{"formula": "LiBO2", "sg": "P21/c", "xc": "HSE06", "formation energy [eV/atom]": -2.47, "experiment": "formation enthalpy -1032.2 kJ/mol, or -2.6745 eV/atom (298.15 K)"}
{"formula": "bismuthinite (bismuth(III) sulfide)", "xc": "HSE06+D3", "bulk modulus [GPa]": 45, "experiment": "bulk modulus 38.9 GPa (powder, pressure-volume equation of state)"}
{"formula": "LTB", "sg": "I4_1cd", "xc": "BLYP", "isotropic shear modulus [GPa]": 40.6, "isotropic Young's modulus [GPa]": 92.5, "isotropic Poisson's ratio": 0.140, "elastic constant C11 [GPa]": 119, "elastic constant C12 [GPa]": 15.6, "elastic constant C13 [GPa]": 27.8, "experiment": "C11 128.4 GPa (single crystal, 298 K), C12 1.5 GPa (tetragonal), C13 30 GPa (single crystal)"}
{"formula": "barium zinc fluoride", "sg": "Cmc2_1", "xc": "MS2", "formation energy [eV/atom]": -3.08}